Simulation summary

With r²SCAN+D3, we obtain for L12 TmIn3 an average volume per atom of 23.5 Å³/atom. In the lab, it shows a volume of 23.72 Å³/atom (diffraction). With r²SCAN0, we obtain for F1 Li1 (Fm-3m) an average volume per atom of 7.8 Å³/atom. As measured, F1 Li1 (Fm-3m) has a volume of 8.17 Å³/atom (diffraction). With HSEsol, we obtain for cubic TiBr4 an average volume per atom of 38.0 Å³/atom. Experiment gives it a volume of 35.67 Å³/atom (diffraction). Calculations on D019 YAl3 (P6_3/mmc) with BLYP yield an average volume per atom of 20.7 Å³/atom. With BLYP, we obtain for Ag1 Ge1 Yb1 (P-62m) an average volume per atom of 22.7 Å³/atom. Experiment gives Ag1 Ge1 Yb1 (P-62m) a volume of 19.81 Å³/atom (diffraction). Calculations on L12 CrPt3 with MACE-MPA-0 (a learned potential that was trained on PBE), at its own relaxed structure and not DFT's yield an average volume per atom of 15.1 Å³/atom. In experiments on it, the volume is 14.52 Å³/atom (diffraction). Calculations on lacunar spinel GaV4S8 (F-43m) with PBE+U yield an average volume per atom of 19.0 Å³/atom. Experiment gives it a volume of 17.34 Å³/atom (diffraction). Calculations on defect chalcopyrite HgIn2Te4 (I-4) with revPBE yield an average volume per atom of 39.1 Å³/atom. Experimentally, it has a volume of 33.81 Å³/atom (diffraction). With MACE-MPA-0 (a learned potential that was trained on PBE), at its own relaxed structure and not DFT's, we obtain for γ-InSe (R3m) an average volume per atom of 33.4 Å³/atom. Calculations on β-Ba2TiO4 with AM05 yield an average volume per atom of 17.6 Å³/atom. Experiment gives it a volume of 17.61 Å³/atom (diffraction). Calculations on Al1 In1 P2 (I-42d) with rVV10 yield an average volume per atom of 23.6 Å³/atom. Calculations on P2 S6 Zn2 (C2/m) with OFR2 yield an average volume per atom of 20.0 Å³/atom. Calculations on Nb2C (Pnma) with PET-MAD (a learned potential that was trained on r²SCAN), at its own relaxed structure and not DFT's yield an average volume per atom of 14.1 Å³/atom. Calculations on rutile FeF2 (P4_2/mnm) with GGA-PBEsol yield an average volume per atom of 11.5 Å³/atom. Experimentally, it has a volume of 12.17 Å³/atom (diffraction). Calculations on NaBH4 (P42/nmc) with r²SCAN+D3 yield an average volume per atom of 8.6 Å³/atom. Calculations on Au2 Ho1 (I4/mmm) with r²SCAN0 yield an average volume per atom of 20.3 Å³/atom. When it is measured, the volume is 20.15 Å³/atom (diffraction). Calculations on L12 FePd3 (Pm-3m) with PBE+D3 yield an average volume per atom of 14.2 Å³/atom. With HSE06, we obtain for AlTi4N3 (P63/mmc) an average volume per atom of 11.1 Å³/atom. In experiments on it, the volume is 11.33 Å³/atom (diffraction). Calculations on Cl4 Ti1 (P2_1/c) with rev-vdW-DF2 yield an average volume per atom of 29.4 Å³/atom. When Cl4 Ti1 (P21/c) is measured, the volume is 29.62 Å³/atom (150 K, diffraction). Calculations on FeB-type YPt with vdW-DF-cx yield an average volume per atom of 21.5 Å³/atom. Calculations on Nd1 Pt2 (Fd-3m) with revPBE+D3 yield an average volume per atom of 18.9 Å³/atom. Experimentally, it has a volume of 18.98 Å³/atom (diffraction). With GGA-PBEsol, we obtain for As1 Cu1 Pb1 S3 (Pmn2_1) an average volume per atom of 21.9 Å³/atom. Experiment gives it a volume of 22.44 Å³/atom (diffraction). With r²SCAN+D3, we obtain for C8 Rb1 (Fddd) an average volume per atom of 13.2 Å³/atom. With r²SCAN, we obtain for cubic VO an average volume per atom of 9.7 Å³/atom. As measured, it has a volume of 8.57 Å³/atom (diffraction). With r²SCAN+D4, we obtain for BaCuSF (P4/nmm) an average volume per atom of 18.8 Å³/atom. With HSE06, we obtain for Co1 Sc2 (I4/mcm) an average volume per atom of 20.2 Å³/atom. In the lab, Co1 Sc2 (I4/mcm) shows a volume of 19.04 Å³/atom (diffraction). Calculations on pyrochlore Y2Ti2O7 (Fd-3m) with BLYP yield an average volume per atom of 12.2 Å³/atom. Experimentally, Y2Ti2O7 (Fd-3m) has a volume of 11.70 Å³/atom (293 K, diffraction). With HSE06, we obtain for Li2WO4-I an average volume per atom of 13.7 Å³/atom. When it is measured, the volume is 13.61 Å³/atom (diffraction). With LDA, we obtain for cubic BN an average volume per atom of 5.7 Å³/atom. As measured, it has a volume of 5.91 Å³/atom (diffraction). Calculations on O1 S1 Th1 (P4/nmm) with rVV10 yield an average volume per atom of 18.4 Å³/atom. Measurements on O1 S1 Th1 (P4/nmm) find a volume of 17.66 Å³/atom (diffraction). With HSE06, we obtain for cyanospinel K2Hg(CN)4 an average volume per atom of 24.5 Å³/atom. As measured, it has a volume of 23.61 Å³/atom (diffraction). With r²SCAN+U, at 300 K with vibrations, we obtain for Ni3V2O8 (Cmce) an average volume per atom of 10.8 Å³/atom. Experimentally, it has a volume of 10.70 Å³/atom (diffraction).